DFT results

Q: What does r2SCAN+rVV10 give for Gd2SBr2 (R-3m)?
A: The average volume per atom is 26.7 Å³ per atom.

Q: What does r2SCAN give for a random alloy of Ba2YRu0.75Ir0.25O6 (Fm-3m)?
A: The average volume per atom is 14.6 Å³ per atom.

Task: estimate the r2SCAN result for Sr2Ru3O8 (C2/m).
Answer: average volume per atom 13.8 Å³ per atom

Q: What does r2SCAN give for a random alloy of W0.5Fe1.5B (I4/mcm)?
A: The average volume per atom is 10.1 Å³ per atom.

Q: What does r2SCAN give for a randomly substituted solid solution of In0.875Mn0.125N (P63mc)?
A: The average volume per atom is 15.1 Å³ per atom.

Q: What does r2SCAN give for Na3AlS3 (P21/c)?
A: The average volume per atom is 22.2 Å³ per atom.

Task: estimate the r2SCAN+rVV10 result for a random alloy of Mo0.743W0.257Se2 (R3m).
Answer: average volume per atom 20.7 Å³ per atom

Q: What does r2SCAN give for Rh3Se8 (R-3)?
A: The average volume per atom is 19.8 Å³ per atom.
Experimentally, it has a volume of 19.29 Å³/atom (diffraction).

Task: estimate the r2SCAN result for Zr4C3O (Cmmm).
Answer: average volume per atom 12.8 Å³ per atom

Task: estimate the r2SCAN result for a randomly substituted solid solution of Cu2Cd0.25Fe0.75GeSe4 (I-42m).
Answer: average volume per atom 22.0 Å³ per atom

Q: What does r2SCAN give for Ba3ScB9O18 (P63/m)?
A: The average volume per atom is 11.8 Å³ per atom.

Q: What does r2SCAN give for CsY(SeO4)2 (P-3m1)?
A: The average volume per atom is 20.2 Å³ per atom.